Relaxed structures from a DFT study of Rh on Zr's site in ZrSiO4 (I41/amd)

They can include metastable forms and reference structures, such as a clean host or a free molecule. Learned potentials proposed many of the starting structures, and made any amorphous part.

A periodic cell (O168RhSi42Zr41, charge +1, atomic moments summing to 1.9 μB), relaxed in r2SCAN with forces of up to 0.13 eV/Å left:
252
Lattice="-13.2452 0 5.988 -6.6226 -13.2452 0 3.3113 3.3113 14.9701" pbc="T T T"
O -4.667 -8.28 0.336
Si -3.317 -4.977 0.749
O -6.626 -10.253 1.123
O -6.618 -12.714 1.166
O -9.933 -12.806 1.818
O -3.316 -6.194 1.822
O -3.314 -3.751 1.814
Si -6.622 -11.479 2.238
Si -6.625 -5.082 2.235
Zr -3.31 -1.66 2.244
O -7.826 -8.283 2.695
O -5.408 -1.676 2.66
O -1.213 -1.636 2.661
O -5.257 -8.283 2.881
O -12.022 -11.589 3.32
O -7.844 -11.529 3.301
O -5.403 -11.512 3.306
O -7.846 -5.035 3.3
O -5.405 -5.046 3.301
Zr -9.929 -11.595 3.744
Si -6.583 -8.283 3.749
Zr -9.934 -4.969 3.743
Zr -3.308 -4.979 3.738
Si -6.623 -1.675 3.74
O -9.937 -9.498 4.173
O -9.939 -7.066 4.173
O -3.225 -7.048 4.201
O -9.933 -2.878 4.165
O -3.312 -2.877 4.157
O -3.312 -0.44 4.159
O -13.269 -9.503 4.82
O -6.662 -9.495 4.844
O -13.269 -7.069 4.819
O -6.662 -7.068 4.84
O -6.624 -2.897 4.803
O -6.625 -0.449 4.807
O 0.003 -0.416 4.806
Zr -13.244 -11.597 5.243
Zr -6.621 -11.573 5.244
Zr -13.248 -4.973 5.242
Zr -6.626 -4.99 5.236
Si -9.936 -1.659 5.24
Si -3.31 -1.66 5.233
Si -9.949 -8.282 5.255
O -4.531 -4.971 5.649
O -17.786 -11.575 5.668
O -15.346 -11.591 5.657
O -11.154 -11.59 5.663
O -8.716 -11.598 5.659
O -11.158 -4.972 5.663
O -8.72 -4.963 5.656
O -2.083 -4.949 5.661
O -15.441 -8.28 6.315
O -11.181 -8.281 6.311
O -8.737 -8.28 6.331
O -4.527 -8.282 6.302
O -8.716 -1.658 6.31
O -4.53 -1.659 6.304
O -2.091 -1.656 6.306
O -11.161 -1.649 6.308
Si -16.559 -11.584 6.74
Si -9.934 -11.591 6.735
Zr -13.281 -8.285 6.74
Zr -6.631 -8.282 6.737
Si -9.937 -4.965 6.734
Si -3.31 -4.966 6.717
Zr -6.621 -1.665 6.731
Zr -13.243 -1.65 6.753
O -13.257 -10.376 7.159
O -6.623 -10.375 7.169
O -13.257 -6.185 7.159
O -6.63 -6.189 7.158
O -13.246 -3.74 7.16
O -6.629 -3.749 7.152
O -6.623 0.433 7.156
O 0.001 0.433 7.164
O -16.557 -10.367 7.811
O -9.934 -10.374 7.81
O -9.938 -6.184 7.808
O -3.309 -6.184 7.796
O -3.314 -3.75 7.797
O -9.939 -3.744 7.805
O -9.938 0.438 7.806
O -3.311 0.434 7.808
Si -13.246 -11.595 8.233
Zr -9.941 -8.279 8.236
Zr -3.311 -8.289 8.227
Si -13.248 -4.964 8.232
Si -6.63 -4.967 8.222
Zr -9.929 -1.652 8.232
Zr -3.31 -1.651 8.223
Si 0 1.65 8.238
Zr -16.584 -8.282 8.284
O -14.459 -8.279 8.644
O -12.03 -1.636 8.647
O -12.029 -8.278 8.654
O -7.845 -8.283 8.662
O -5.399 -8.28 8.656
O -7.839 -1.652 8.655
O -5.399 -1.659 8.652
O -1.219 -1.662 8.655
O -14.463 -11.601 9.308
O -12.025 -11.591 9.304
O -14.465 -4.959 9.304
O -12.027 -4.967 9.303
O -7.847 -4.966 9.3
O -5.409 -4.967 9.291
O -1.219 1.65 9.312
O 1.219 1.647 9.313
Zr -16.553 -11.583 9.733
Si -13.248 -8.278 9.728
Si -6.621 -8.283 9.726
Zr -9.943 -4.966 9.723
Zr -3.31 -4.969 9.675
Si -6.617 -1.654 9.725
Si 0 -1.66 9.729
Si -13.243 -1.639 9.73
Zr -3.312 1.655 9.729
O -3.31 -7.054 10.15
O -3.309 -2.887 10.148
O -16.469 -9.514 10.191
O -9.936 -9.501 10.158
O -9.935 -7.057 10.156
O -9.935 -2.874 10.151
O -9.938 -0.436 10.152
O -3.311 -0.44 10.156
O -13.245 -9.497 10.805
O -6.615 -9.499 10.807
O -13.247 -7.058 10.802
O -6.622 -7.062 10.8
O -13.24 -2.863 10.796
O -6.623 -2.876 10.797
O -6.611 -0.44 10.805
O -0.006 -0.444 10.808
Zr -13.246 -11.587 11.227
Si -16.531 -8.281 11.242
Si -9.933 -8.278 11.226
Si -3.309 -8.275 11.219
Zr -13.244 -4.963 11.224
Zr -6.643 -4.969 11.199
Si -9.936 -1.655 11.225
Si -3.311 -1.665 11.216
Zr 0 1.65 11.226
O -17.773 -11.591 11.65
O -4.546 -4.969 11.615
O -2.087 -4.972 11.617
O -15.328 -11.613 11.662
O -11.147 -4.966 11.652
O -8.707 -4.968 11.651
O 2.09 1.649 11.658
O -4.529 1.654 11.656
O -2.089 1.656 11.66
O -15.329 -8.282 12.335
O -11.147 -8.278 12.306
O -8.71 -8.28 12.298
O -4.521 -8.263 12.306
O -11.15 -1.658 12.303
O -8.712 -1.66 12.295
O -4.522 -1.678 12.305
O -2.101 -1.675 12.306
Si -3.318 -4.971 12.628
Zr -13.242 -8.278 12.728
Zr -6.626 -8.287 12.719
Si -9.928 -4.968 12.723
Zr -13.243 -1.651 12.718
Zr -6.628 -1.652 12.718
Zr 0.005 -1.657 12.723
Si -9.932 1.648 12.726
Si -3.311 1.667 12.725
O -13.231 -6.187 13.145
O -6.588 -6.192 13.142
O -13.229 -3.744 13.144
O -6.59 -3.748 13.141
O -13.239 -10.374 13.154
O -6.615 -10.372 13.153
O -6.609 0.427 13.155
O -0.006 0.43 13.154
O -16.556 -10.379 13.802
O -9.931 -10.372 13.809
O -9.91 -6.185 13.8
O -3.324 -6.164 13.767
O -9.911 -3.753 13.801
O -3.321 -3.777 13.765
O -9.934 0.43 13.802
O -3.312 0.443 13.805
Zr -9.931 -8.28 14.222
Zr -3.309 -8.336 14.211
Si -13.226 -4.966 14.213
Si -6.591 -4.969 14.197
Zr -9.934 -1.658 14.221
Zr -3.311 -1.604 14.208
Si -6.617 1.65 14.224
Si 0 1.651 14.224
O -7.834 -8.278 14.641
O -5.392 -8.263 14.647
O -12.023 -1.659 14.649
O -7.834 -1.665 14.64
O -5.391 -1.681 14.648
O -1.233 -1.676 14.649
O -14.462 -8.279 14.657
O -12.018 -8.281 14.652
O -14.449 -4.967 15.283
O -12.006 -4.97 15.29
O -7.769 -4.972 15.306
O -5.336 -4.968 15.291
O -7.837 1.648 15.298
O -5.395 1.643 15.297
O -1.223 1.646 15.295
O 1.223 1.661 15.295
Rh -3.366 -4.968 15.367
Si -13.24 -8.283 15.722
Si -6.617 -8.274 15.718
Zr -9.91 -4.972 15.713
Si -6.618 -1.67 15.717
Zr -9.935 1.649 15.719
Zr -3.31 1.647 15.736
O -16.554 -9.501 16.148
O -9.929 -9.508 16.148
O -9.924 -7.064 16.142
O -3.316 -3.001 16.093
O -9.925 -2.886 16.144
O -3.311 -0.535 16.134
O -9.929 -0.445 16.145
O -13.241 -9.503 16.797
O -13.235 -7.062 16.796
O -6.614 -7.051 16.787
O -13.241 -2.881 16.791
O -6.616 -2.894 16.787
O -6.619 -0.451 16.79
Si -9.928 -8.283 17.217
Zr -13.227 -4.971 17.201
Zr -6.595 -4.972 17.249
Si -9.93 -1.665 17.216
Zr -6.626 1.645 17.214
O -11.153 -4.974 17.638
O -8.712 -4.974 17.643
O -8.714 1.649 17.645
O -4.528 1.634 17.632
O -15.343 -8.266 18.295
O -11.151 -8.28 18.287
O -11.155 -1.666 18.286
O -8.713 -1.668 18.291
Zr -13.238 -8.284 18.713
Si -9.936 -4.976 18.714
Si -9.935 1.638 18.713
O -13.309 -6.189 19.139
O -13.31 -3.752 19.137
O -6.628 2.872 19.137
O -9.938 0.431 19.794
O -9.935 2.863 19.792
Si -13.336 -4.97 20.207
O -12.036 -1.664 20.627

A periodic cell (O168RhSi42Zr41, charge -2, atomic moments summing to 3 μB), relaxed in r2SCAN with forces of up to 0.10 eV/Å left:
252
Lattice="-13.2452 0 5.988 -6.6226 -13.2452 0 3.3113 3.3113 14.9701" pbc="T T T"
O -4.458 -8.258 0.372
Si -3.306 -4.962 0.747
O -6.623 -10.518 1.136
O -6.621 -12.911 1.224
O -9.928 -12.814 1.821
O -3.289 -6.168 1.834
O -3.315 -3.74 1.82
Si -6.622 -4.96 2.229
Zr -3.311 -1.655 2.25
Si -6.622 -11.658 2.254
O -1.225 -1.689 2.682
O -5.395 -1.63 2.679
O -7.917 -8.278 2.827
O -5.328 -8.277 2.828
O -12.03 -11.601 3.318
O -7.839 -11.621 3.338
O -7.838 -4.972 3.325
O -5.407 -4.974 3.326
Zr -9.934 -11.581 3.742
Zr -9.932 -4.975 3.741
Zr -3.316 -4.973 3.74
Si -6.62 -1.647 3.742
Si -6.623 -8.283 3.775
O -9.97 -9.513 4.189
O -9.971 -7.045 4.19
O -3.273 -7.045 4.192
O -9.93 -2.877 4.166
O -3.317 -2.878 4.173
O -3.307 -0.434 4.173
O -13.222 -9.501 4.81
O -13.221 -7.056 4.81
O -6.62 -2.87 4.811
O -0.002 -0.452 4.818
O -6.622 -0.434 4.823
O -6.621 -9.507 4.86
O -6.623 -7.063 4.864
Zr -13.245 -11.586 5.237
Zr -6.623 -11.592 5.245
Si -9.944 -8.279 5.239
Zr -13.243 -4.971 5.235
Zr -6.625 -4.974 5.233
Si -9.931 -1.66 5.239
Si -3.311 -1.656 5.24
O -17.759 -11.613 5.653
O -15.328 -11.587 5.672
O -11.157 -11.599 5.669
O -8.714 -11.587 5.672
O -11.155 -4.956 5.67
O -8.713 -4.965 5.669
O -4.532 -4.964 5.67
O -2.089 -4.955 5.673
O -15.285 -8.279 6.275
O -11.152 -8.28 6.329
O -8.722 -8.281 6.315
O -4.523 -8.28 6.317
O -11.147 -1.671 6.314
O -8.711 -1.659 6.311
O -4.531 -1.655 6.313
O -2.091 -1.659 6.313
Si -16.555 -11.593 6.738
Si -9.937 -11.59 6.737
Zr -13.248 -8.281 6.74
Zr -6.625 -8.28 6.744
Si -9.934 -4.966 6.738
Si -3.312 -4.963 6.74
Zr -13.245 -1.674 6.727
Zr -6.624 -1.657 6.731
O -13.237 -10.375 7.161
O -6.624 -10.374 7.177
O -13.237 -6.193 7.165
O -6.627 -6.186 7.174
O -13.243 -3.761 7.16
O -6.627 -3.745 7.159
O -6.624 0.432 7.166
O 0.001 0.431 7.165
O -16.548 -10.386 7.822
O -9.937 -10.373 7.813
O -9.934 -6.186 7.811
O -3.312 -6.187 7.806
O -9.928 -3.75 7.815
O -3.315 -3.742 7.81
O -9.934 0.427 7.807
O -3.312 0.434 7.805
Si -13.246 -11.592 8.235
Zr -16.593 -8.274 8.212
Zr -9.941 -8.279 8.231
Zr -3.311 -8.278 8.235
Si -13.243 -4.974 8.235
Si -6.626 -4.962 8.234
Zr -9.938 -1.657 8.235
Zr -3.312 -1.655 8.238
Si 0 1.649 8.24
O -14.468 -8.284 8.651
O -12.025 -8.282 8.672
O -7.848 -8.28 8.661
O -5.406 -8.282 8.662
O -12.018 -1.69 8.671
O -7.844 -1.662 8.653
O -5.407 -1.654 8.656
O -1.216 -1.654 8.656
O -18.65 -11.623 9.327
O -14.462 -11.593 9.308
O -12.025 -11.589 9.306
O -14.459 -4.963 9.312
O -12.023 -4.973 9.307
O -7.845 -4.961 9.308
O -5.403 -4.959 9.297
O -1.221 1.647 9.309
O 1.222 1.655 9.309
Zr -16.557 -11.582 9.732
Si -13.258 -8.283 9.729
Si -6.628 -8.28 9.732
Zr -9.931 -4.966 9.736
Zr -3.31 -4.968 9.738
Si -13.245 -1.672 9.732
Si -6.627 -1.654 9.729
Si 0.004 -1.654 9.729
Zr -3.312 1.653 9.731
O -3.313 -7.072 10.142
O -3.313 -0.431 10.128
O -16.522 -9.513 10.179
O -9.931 -9.499 10.158
O -9.933 -7.059 10.156
O -9.928 -2.876 10.161
O -3.311 -2.864 10.163
O -9.928 -0.437 10.154
O -13.252 -9.501 10.806
O -6.632 -9.503 10.799
O -13.254 -7.063 10.804
O -6.63 -7.058 10.799
O -13.243 -2.885 10.812
O -6.623 -2.873 10.798
O -6.644 -0.429 10.791
O 0.023 -0.428 10.791
Si -16.547 -8.279 11.228
Si -9.932 -8.279 11.229
Si -3.311 -8.282 11.229
Zr -13.247 -4.971 11.227
Zr -6.609 -4.965 11.233
Si -9.928 -1.653 11.229
Si -3.311 -1.633 11.23
Zr -6.625 1.651 11.228
Zr 0.001 1.653 11.234
O -11.157 -4.97 11.649
O -4.529 -4.998 11.614
O -2.092 -4.998 11.613
O -17.776 -11.595 11.662
O -15.335 -11.596 11.658
O -8.72 -4.969 11.654
O -2.095 1.65 11.65
O -4.531 1.652 11.651
O 2.095 1.665 11.651
O -15.332 -8.279 12.313
O -11.156 -8.279 12.295
O -8.714 -8.275 12.3
O -4.544 -8.294 12.28
O -11.152 -1.652 12.297
O -8.712 -1.653 12.303
O -4.557 -1.569 12.26
O -2.066 -1.569 12.26
Zr -13.244 -8.28 12.726
Zr -6.616 -8.272 12.728
Si -9.94 -4.969 12.726
Si -3.309 -4.952 12.718
Zr -13.242 -1.66 12.723
Zr -6.608 -1.654 12.725
Zr -0.012 -1.656 12.724
Si -3.312 1.646 12.73
Si -9.932 1.652 12.728
O -6.631 -10.369 13.147
O -13.242 -6.188 13.148
O -6.626 -6.182 13.145
O -13.239 -3.749 13.149
O -6.624 -3.748 13.137
O -6.637 0.445 13.146
O 0.015 0.444 13.144
O -13.245 -10.367 13.151
O -3.31 -3.589 13.535
O -3.311 -6.214 13.711
O -16.555 -10.373 13.799
O -9.936 -10.361 13.783
O -9.954 -6.192 13.792
O -9.954 -3.744 13.79
O -9.935 0.434 13.801
O -3.312 0.445 13.814
Zr -9.933 -8.279 14.223
Zr -3.311 -8.231 14.24
Si -13.242 -4.968 14.222
Si -6.632 -4.961 14.23
Zr -9.93 -1.66 14.222
Zr -3.31 -1.702 14.235
Si -6.625 1.658 14.223
Si 0.001 1.658 14.222
O -14.462 -8.279 14.65
O -12.027 -8.279 14.643
O -5.419 -8.3 14.634
O -12.025 -1.657 14.64
O -5.424 -1.629 14.63
O -1.197 -1.629 14.63
O -7.849 -8.274 14.652
O -7.853 -1.654 14.652
O -14.468 -4.967 15.28
O -12.028 -4.968 15.296
O -7.896 -4.964 15.255
O -5.477 -4.946 15.341
O 1.218 1.647 15.295
O -7.845 1.659 15.294
O -5.409 1.666 15.295
O -1.216 1.666 15.295
Si -13.242 -8.279 15.721
Si -6.623 -8.28 15.721
Zr -9.935 -4.967 15.729
Si -6.625 -1.648 15.717
Zr -9.932 1.655 15.723
Zr -3.311 1.654 15.713
Rh -3.312 -5.06 15.844
O -16.555 -9.502 16.139
O -9.939 -9.493 16.139
O -9.943 -7.06 16.145
O -9.942 -2.869 16.142
O -3.31 -2.791 16.076
O -9.938 -0.433 16.145
O -3.31 -0.367 16.198
O -13.241 -9.499 16.79
O -13.238 -7.058 16.788
O -6.633 -7.072 16.803
O -13.247 -2.874 16.785
O -6.642 -2.853 16.804
O -6.62 -0.424 16.787
Si -9.938 -8.28 17.216
Zr -13.253 -4.966 17.22
Zr -6.588 -4.961 17.195
Si -9.938 -1.653 17.217
Zr -6.617 1.659 17.22
O -11.15 -4.967 17.65
O -8.71 -4.966 17.627
O -8.712 1.66 17.64
O -4.534 1.68 17.649
O -15.326 -8.293 18.27
O -11.155 -8.279 18.292
O -11.156 -1.658 18.289
O -8.717 -1.645 18.288
Zr -13.252 -8.274 18.717
Si -9.918 -4.967 18.709
Si -9.931 1.668 18.716
O -13.243 -6.184 19.134
O -13.246 -3.749 19.126
O -6.619 2.873 19.14
O -9.934 0.434 19.774
O -9.931 2.879 19.79
Si -13.238 -4.963 20.218
O -12.013 -1.657 20.64

A periodic cell (O64RhSi16Zr15, charge +2, atomic moments summing to 2.8 μB), relaxed in r2SCAN with forces of up to 0.24 eV/Å left:
96
Lattice="6.6226 -6.6226 5.988 6.6226 6.6226 5.988 -6.6226 -6.6226 5.988" pbc="T T T"
O -1.221 -1.662 2.663
O 1.216 -1.657 2.653
Si -0.001 -1.667 3.731
Zr 3.321 1.657 3.732
O 3.34 -2.889 4.162
O 3.37 -0.445 4.167
O 0.008 -2.889 4.798
O 0.004 -0.451 4.809
Zr 0 -4.979 5.227
Si 3.35 -1.671 5.217
O -2.096 -4.972 5.643
O 2.099 -4.975 5.645
O 2.093 1.642 5.647
O -4.542 -4.97 5.66
O 4.549 -4.953 5.658
O 4.537 1.651 5.654
O 2.16 -1.662 6.314
O 4.599 -1.696 6.348
Si -3.31 -4.976 6.726
Si 3.318 -4.97 6.725
Rh 6.532 -1.755 6.727
Zr -0.011 -1.662 6.71
Si 3.312 1.645 6.723
Zr 6.623 4.948 6.741
O 6.625 -6.127 7.133
O 0.003 -3.742 7.134
O 6.597 -3.69 7.098
O 6.607 0.325 7.059
O 0.001 -6.195 7.157
O 6.629 2.786 7.154
O -3.311 -6.196 7.802
O 3.313 -6.189 7.804
O -3.309 -3.753 7.797
O 3.334 -3.739 7.793
O 3.323 0.414 7.79
O 3.312 2.861 7.805
Zr -3.314 -8.29 8.209
Zr 3.315 -8.287 8.224
Si 0.003 -4.959 8.209
Si 6.618 -4.937 8.231
Si 6.618 1.546 8.207
Zr 3.264 -1.66 8.253
O -1.223 -8.332 8.649
O 1.217 -8.302 8.637
O -1.193 -1.665 8.629
O 1.225 -1.664 8.645
O 5.524 -1.628 8.557
O 7.939 -1.687 8.754
O -1.215 -4.945 9.286
O 1.223 -4.936 9.284
O 5.4 -4.946 9.287
O 7.843 -4.922 9.28
O 5.403 1.583 9.279
O 7.841 1.553 9.274
Si 0.001 -8.246 9.693
Zr 3.308 -4.98 9.725
Si 0.007 -1.658 9.719
Si 6.667 -1.664 9.744
Zr 9.933 1.64 9.713
Zr 3.319 1.654 9.717
O 3.351 -2.868 10.13
O 3.336 -0.454 10.135
O 3.244 -9.509 10.159
O 3.225 -7.07 10.164
O 9.966 -2.881 10.15
O 9.974 -0.442 10.153
O -0.033 -6.974 10.681
O 0.001 -2.859 10.809
O 6.586 -2.889 10.785
O 0.001 -0.441 10.795
O 6.601 -0.449 10.8
O 0.045 -9.387 10.879
Zr 0.004 -11.644 11.178
Si 3.212 -8.293 11.231
Zr 6.621 -4.981 11.229
Zr 0 -4.921 11.2
Si 3.319 -1.663 11.226
Si 9.953 -1.664 11.227
O 2.089 -4.97 11.64
O 4.53 -4.98 11.635
O 4.453 -8.288 12.284
O 2.082 -1.664 12.277
O 4.529 -1.662 12.302
O 8.717 -1.665 12.28
O 11.167 -1.663 12.304
O 1.992 -8.298 12.376
Si 3.312 -4.976 12.713
Zr 6.62 -1.668 12.711
O 6.621 -6.204 13.149
O 6.631 -3.759 13.123
O 3.325 -6.199 13.785
O 3.3 -3.759 13.791
Zr 3.37 -8.287 14.224
Si 6.626 -4.969 14.201
O 7.837 -4.956 15.29
O 5.418 -4.933 15.293

A periodic cell (O64RhSi16Zr15, charge -5), relaxed in r2SCAN with forces of up to 0.21 eV/Å left:
96
Lattice="6.6226 -6.6226 5.988 6.6226 6.6226 5.988 -6.6226 -6.6226 5.988" pbc="T T T"
O -1.21 -1.614 2.653
O 1.241 -1.618 2.705
Si -0.009 -1.653 3.732
Zr 3.304 1.681 3.731
O 3.286 -2.858 4.157
O 3.3 -0.42 4.166
O -0.017 -2.905 4.757
O -0.064 -0.444 4.815
Zr -0.001 -4.986 5.233
Si 3.258 -1.643 5.256
O -4.489 -5.13 5.649
O 4.485 1.676 5.639
O 2.077 -4.961 5.68
O 4.498 -4.997 5.675
O -2.075 -4.945 5.694
O 2.056 1.635 5.678
O 1.957 -1.652 6.225
O 4.399 -1.646 6.362
Si -3.316 -4.963 6.738
Si 3.299 -4.973 6.75
Zr -0.093 -1.676 6.719
Si 3.291 1.643 6.725
Zr 6.635 4.98 6.725
O 0.026 -3.747 7.115
O 6.571 0.546 7.087
O 6.615 -6.255 7.23
O -0.009 -6.161 7.189
O 6.508 -3.831 7.2
O 6.623 2.977 7.27
O -3.284 -6.171 7.824
O 3.287 -6.199 7.807
O 3.295 -3.774 7.83
O -3.427 -3.739 7.792
O 3.287 0.45 7.812
O 3.309 2.874 7.766
Zr -3.265 -8.258 8.245
Zr 3.313 -8.295 8.25
Si -0.022 -4.923 8.244
Zr 3.417 -1.667 8.185
Si 6.621 1.656 8.22
Si 6.58 -5.001 8.259
O 1.202 -8.295 8.58
O -1.206 -8.247 8.586
O 1.235 -1.674 8.649
O -1.209 -1.654 8.662
O 5.288 -1.671 8.883
O 7.965 -1.692 8.918
O -1.304 -4.751 9.201
O 7.808 -4.99 9.337
O 1.22 -4.879 9.28
O 5.41 1.614 9.319
O 7.849 1.624 9.304
O 5.369 -5.013 9.354
Si 0.028 -1.657 9.732
Si 6.619 -1.674 9.742
Zr 3.31 1.654 9.723
Si 0.053 -8.225 9.793
Zr 3.269 -4.995 9.752
Zr 9.966 1.668 9.76
O 3.479 -9.523 10.045
O 3.28 -7.087 10.13
O 3.26 -2.923 10.21
O 9.976 -2.907 10.213
O 3.282 -0.435 10.161
O 9.977 -0.42 10.208
O -0.243 -6.749 10.385
O -0.435 -9.67 10.486
O 0.003 -2.873 10.822
O 0.038 -0.438 10.807
O 6.593 -2.898 10.858
O 6.618 -0.442 10.851
Si 3.08 -8.345 11.231
Zr 6.597 -4.969 11.246
Si 3.296 -1.659 11.212
Si 9.94 -1.664 11.238
Zr 0.013 -11.484 11.29
Zr -0.032 -5.028 11.286
O 2.093 -4.963 11.684
O 4.516 -4.995 11.679
Rh 0.95 -8.933 11.76
O 4.486 -8.42 12.232
O 8.71 -1.667 12.286
O 11.152 -1.651 12.316
O 2.106 -1.641 12.321
O 4.523 -1.641 12.276
O 2.262 -7.677 12.58
Si 3.307 -4.962 12.757
Zr 6.61 -1.654 12.75
O 6.622 -6.195 13.146
O 6.573 -3.774 13.177
O 3.307 -3.706 13.786
O 3.433 -6.086 13.912
Zr 3.255 -8.221 14.243
Si 6.61 -4.995 14.248
O 5.389 -5.109 15.289
O 7.862 -4.949 15.269
